Simulation summary

| crystal | space group | system | method | remark | result | experiment |
|---|---|---|---|---|---|---|
| ordered ZnSnAs₀.₅P₁.₅ | C2, no. 5 | (201̄) slab | r²SCAN | - | surface energy γ 0.8 J m-2 | - |
| Nb₂AlC MAX phase | - | - | r²SCAN | - | magnetization M 0.0 μ_B/atom | - |
| TmRu₃B₂ | P6/mmm, no. 191 | (101̄0) slab | RPBE | - | DFT (RPBE) adsorption energy for H* -0.78 eV; ΔE_ads(NH₂) at the RPBE level -1.03 eV; difference in adsorption energy (H minus NH₂) calculated with the RPBE functional 0.25 eV | - |
| Ru₆₃Pt | Fmm2, no. 42 | - | r²SCAN | - | shear modulus 207 GPa; Young's modulus of elasticity 515 GPa | - |
| Ta₂Cr | I4/mmm, no. 139 | - | r2SCAN+rVV10 | - | shear modulus 73 GPa; Young's modulus of elasticity 197 GPa | - |
| LiAl₅ | P6/mmm, no. 191 | - | r2SCAN+rVV10 | - | enthalpy of formation 0.1 eV/atom | - |
| BaBS3 | P21/c | - | r2SCAN+rVV10 | - | static dielectric constant for point-charge screening 7.9 | - |
| delta-CsSnI₃ | - | (101) slab | r2SCAN+rVV10 | - | ionization potential (IP) 5.4 eV | CsSnI3 (Pnma): ionisation energy = 5.63 eV (powder, He I UPS after Ar sputtering) |
| Sc2InS4 | Fd-3m | - | r²SCAN | - | shear modulus 21 GPa; Young's modulus of elasticity 57 GPa | - |
| ordered SiTe₀.₂₅S₀.₇₅ | Pmn2₁, no. 31 | - | HSE | - | calculated direct gap E_g^dir 0.76 eV; calculated E_g (with SOC) 0.51 eV | - |
| RbPtAs | Cmcm, no. 63 | - | r²SCAN | - | enthalpy of formation -0.5 eV/atom | - |
| HgZn₂Se₃ | Cc, no. 9 | - | r2SCAN+D4 | - | magnetization M 0.0 μ_B/atom | - |
| MgTaIr₂ | I4/mmm, no. 139 | (101) slab | r²SCAN | - | surface energy γ 2.4 J m-2 | - |
| FeCo₆Si₃ | P2₁/m, no. 11 | - | r²SCAN | - | magnetization M 1.0 μ_B/atom | - |
| Na₂ZrN₂ | P3̄m1, no. 164 | neutral nitrogen vacancy defect | r²SCAN | - | vacancy-induced Δμ_tot 0.58 μ_B | - |
| Ca₄₈Ge₇BO₆₄ | Fm3̄m, no. 225 | - | r²SCAN | - | enthalpy of formation -2.9 eV/atom | - |
| AgZnInSe₃ | Cm, no. 8 | interstitial hydrogen atom | a hydrogen-like model (on r2SCAN+rVV10's band mass) | a hydrogen-like estimate | donor level below the CBM (DD-RSH-CAM) 0.01 eV; deepest defect level from the nearest band edge (DD-RSH-CAM) 0.01 eV | - |
| KSi₂P₃ | C2/c, no. 15 | vanadium-for-silicon substitution | r2SCAN, against HSE06's band edges | - | position of the defect's donor level below E_CBM 0.88 eV; acceptor charge transition level referenced to the VBM 1.62 eV; ionisation energy of the defect's deepest level with respect to the closer band edge 0.80 eV | - |
| K₂W₂O₇ | P2₁/c, no. 14 | (010) slab | r²SCAN | - | ionization potential (IP) 5.9 eV | - |
| CsTl₃Se₂ | C2/m, no. 12 | (001) slab | r²SCAN | - | surface energy γ 0.2 J m-2 | - |
| NiIn₈As₇S₃₂ | C2, no. 5 | - | r2SCAN+rVV10 | the magnetic order is undecided | magnetization M 0.0 μ_B/atom | - |
| Y₃Pd₃InAl₂ | Amm2, no. 38 | - | r2SCAN+rVV10 | - | shear modulus 34 GPa; Young's modulus of elasticity 92 GPa | - |
| natisite-type Li₂TiSiO₅ | - | - | HSE | - | calculated bandgap energy 5.2 eV | - |
| CsMo₂TcS₃ | P2₁/m, no. 11 | - | r²SCAN | - | largest atomic magnetic moment 0.24 μ_B; net magnetization 0.00 T; Fermi-level spin polarization magnitude 0.00 %; energy change from FM to the most stable non-FM ordering -5 meV per magnetic atom | - |